Mg2MnI6 (#12)
functional: rVV10
average volume per atom: 34.4 Å3/atom

LuIn3C6N12 (#146)
functional: PBEsol
average volume per atom: 14.4 Å3/atom

wurtzite ZnTe, +0.75% biaxial strain parallel to (10-10)
functional: PET-MAD-S 1.6 (machine-learned potential)
average volume per atom: 28.8 Å3/atom
experiment: unstrained ZnTe (P63mc): volume = 27.59 Å³/atom (diffraction)

Li2PbGeSe2S2 (Fmm2)
functional: HSE06
average volume per atom: 22.3 Å3/atom

Ba2NF (#166), +0.8% biaxial strain parallel to (0001)
functional: PET-MAD-S 1.6 (machine-learned potential)
average volume per atom: 23.4 Å3/atom

Na3Sr3AsSb2 (#189), under 6 GPa pressure
functional: PBEsol
average volume per atom: 25.8 Å3/atom

Ti2BC (#38)
functional: rev-vdW-DF2
average volume per atom: 9.8 Å3/atom

Mg4Se3Te (#8), under uniaxial strain of +1% in the [010] direction
functional: r²SCAN
average volume per atom: 28.1 Å3/atom